Calculated properties

Compound & Space group & System & Functional & Remark & Result & measured \\
\hline
InB4NAs4 & R3m & - & GFN1-xTB (tight binding) & without LO-TO splitting & maximum zone-center phonon frequency (no LO-TO splitting) 883 1/cm & - \\
hexagonal NaAlAsH & P63mc & ε_[11-20] = +2%, uniaxial & evGW@r2SCAN & - & calculated smallest direct gap 3.982 eV & - \\
orthorhombic InAl2PAs2 & Imm2 & - & GFN1-xTB (tight binding) & - & average volume per atom 23 Å3/atom & - \\
tetragonal CaMgAsBr & P4/nmm & - & DFT-PBEsol & - & lowest Γ-point phonon frequency excluding acoustic modes (imaginary reported as negative) 14.87 1/cm; one-third of the trace of the high-frequency dielectric tensor 8.153; static refractive index n(0) averaged over directions 2.855; n_e − n_o -0.330 & - \\
cubic K2NaRhF6 & Fm-3m & - & DFT-PBEsol & - & lowest Γ-point phonon frequency excluding acoustic modes (imaginary reported as negative) -59.95 1/cm & - \\
tetragonal Zr2Cu2Si2AsP & P4mm & - & DFT-r2SCAN & - & intrinsic resistivity at 300 K 17 micro-ohm cm & - \\
orthorhombic NaAgSe & Cmme & - & DFT-PBEsol & doubtful & lattice constant b 8.170 angstrom & - \\
monoclinic In3AlAs2SbP & Cm & - & mBEEF & - & formation energy per atom -0.3 eV per atom & - \\
trigonal GaAl2As3 & P31m & - & HLE17 & - & directionally averaged hole effective mass (harmonic mean) 0.256 m_e & - \\
tetragonal CsK3H4 & I4/mmm & - & DFT-PBEsol & - & directionally averaged hole effective mass (harmonic mean) 0.808 m_e; G_VRH 9.55 GPa; Hill-averaged Young's modulus 23.06 GPa; single-crystal elastic constant C11 28.84 GPa; single-crystal elastic constant C12 4.77 GPa & - \\
monoclinic Pt4SiGe3 & Pm & - & DFT-r2SCAN & - & average distance from Si to its 8 nearest neighbors 2.650 angstrom; average distance from Ge to its 8 nearest neighbors 2.694 angstrom & - \\
cubic lithium hexafluoroantimonate & Fm-3m & - & r2SCAN+D3(BJ)-ATM & - & static k value 5 & - \\
SnSbSe & Pmn21 & - & DFT-r2SCAN & - & electronic density of states near the Fermi level (within about 0.2 eV) 0.390 states/eV per atom; direction-averaged Drude plasma frequency 3.371 eV; mean ρ_0 × λ over crystal directions 26.53 10⁻¹⁶ Ω m² & - \\
hexagonal Cr2CSn & P63/mmc & - & DFT-PBEsol & - & formation energy per atom 0.0 eV per atom & - \\
monoclinic Ba2Sr2AsSbCl2 & P2/m & - & DFT-r2SCAN & - & electron band mass 0.44 m_e & - \\
hexagonal manganese mononitride & P-62m & - & DFT-PBEsol & - & calculated band gap 0.0 eV & - \\
trigonal MgLaCuP2 & P3m1 & - & DFT-PBEsol & - & average volume per atom 20 Å3/atom & - \\
monoclinic La4Al4SeS & C2/m & - & DFT-r2SCAN & - & lowest Γ-point phonon frequency excluding acoustic modes (imaginary reported as negative) 87.39 1/cm & - \\
cubic Au7Co & Fm-3m & - & DFT-HSE06 & not the ground state & formation energy per atom 0.0 eV per atom & - \\
orthorhombic TiIr & Pnma & - & DFT-PBEsol & - & lowest Γ-point phonon frequency excluding acoustic modes (imaginary reported as negative) 83.91 1/cm; dimensionless electron–phonon coupling λ_el-ph 0.639; electron mean free path at room temperature 2.872 nm & - \\
HfPt2S2Se4 & P3m1 & - & rVV10 & - & average volume per atom 23 Å3/atom & - \\
fcc gold & - & under biaxial strain of +3% in the (111) plane & SevenNet-0 (machine-learned potential) & - & average volume per atom 18 Å3/atom & unstrained Au (Fm-3m): volume = 16.96 Å³/atom (diffraction) \\
tetragonal K2CdSnS4 & I-4 & - & r2SCAN+D3(BJ)-ATM & - & average volume per atom 28 Å3/atom & - \\
rhombohedral Ga7N2P4As & R3m & - & DFT-r2SCAN & - & formation energy per atom -0.3 eV per atom & - \\